Compound & Space group & Theory & Average volume per atom [A^3/atom] & observed \\
\hline
SrCaSn & Pnma, No. 62 & r²SCAN & 35.0 & volume 35.12 Å³/atom (diffraction) \\